Computed values

Rb2VF2Cl4 (C2/m), S atom occupying a Cl lattice site (site 1 of 2), substituted fraction x = 1/16 | r2SCAN+D3(BJ)-ATM (remark: doubtful: it includes the strain energy of another functional's geometry) | substitution energy E_sub 2.1 eV
Mn4AuC2As (P-6m2), Re substituting for Mn (site 1 of 2), 1 in 16 | HSE06 | electronic density of states near the Fermi level (within about 0.4 eV) 0.331 states/eV per atom | spin polarization around the Fermi energy -6.18 % | net spin magnetisation per cell 45.44 μB | largest single-site spin moment (m_max) 3.354 μB
Hf2PtS6 (P-3m1), As atom occupying a S lattice site (site 3 of 3), substituted fraction x = 1/24 | PBEsol (remark: doubtful: it includes the strain energy of another functional's geometry) | substitution energy E_sub 2.6 eV
Sr2Mg3GaSn4 (P-4m2), neutral Ga-on-Sn antisite defect (site 2 of 3), 30-atom supercell | r2SCAN (remark: doubtful) | electronic density of states near the Fermi level (within about 0.4 eV) 0.271 states/eV per atom
ZrWMo2S8 (P-6m2), neutral S vacancy (site 2 of 4), 36-atom cell | r2SCAN+SOC | electronic density of states near the Fermi level (within about 0.4 eV) 0.153 states/eV per atom
BaSn5Te6 (C2/m), (010) face, slab thickness = 6.8 Å | rev-vdW-DF2 (remark: doubtful: it includes the strain energy of another functional's geometry) | surface energy σ 0.6 J/m^2
tetragonal palladium(II) fluoride, (001) face, slab thickness = 5.2 Å | r2SCAN | electronic density of states near the Fermi level (within about 0.2 eV) 0.699 states/eV per atom
PbBi2Po4 (R-3m), ultrathin sheet, 1 monolayer | HSE06 | CBM depth below vacuum 4.3 eV
SrNiAl2 (R-3m) | HSE06 | electronic density of states near the Fermi level (within about 0.2 eV) 0.598 states/eV per atom | average Fermi velocity 5.003 10⁵ m/s
Ca2N2S (C2/c), (010) surface, 3.9 Å film | LDA | CBM depth below vacuum 3.0 eV
Pt6Ni5P (Immm), (001) surface, 11.5 Å film | PBEsol | workfunction 5.4 eV
SbSeCl, I substituting for Cl in a sheet, 1 in 12 | HSE06 (remark: doubtful) | ionization potential (IP) 6.3 eV
Ti3MnO8 (Cm) | PBEsol+DMFT | largest local d moment surviving at long times in the paramagnet 2.896 μB | instantaneous d-shell moment (maximum over sites) 3.106 μB
IrGa2 (P-62m) | r2SCAN | atomic volume 15 Å3/atom [measured: IrGa2 (Cmcm): volume 15.32 Å³/atom (diffraction)]
Ca2LaAu2, film with its surfaces parallel to the (101) planes, ca. 8 Å thick, in the ordered crystal's own setting, outermost Ca sites occupied by Mg | r2SCAN | workfunction 3.1 eV
cubic rhenium trioxide (Pm-3m), N atom occupying an O lattice site, dopant: N, 2.08% | r2SCAN | lattice constant a 3.748 angstrom | average distance from the dopant site to its 2 nearest neighbors 1.805 angstrom | ΔV_atom/V_atom 0.161 %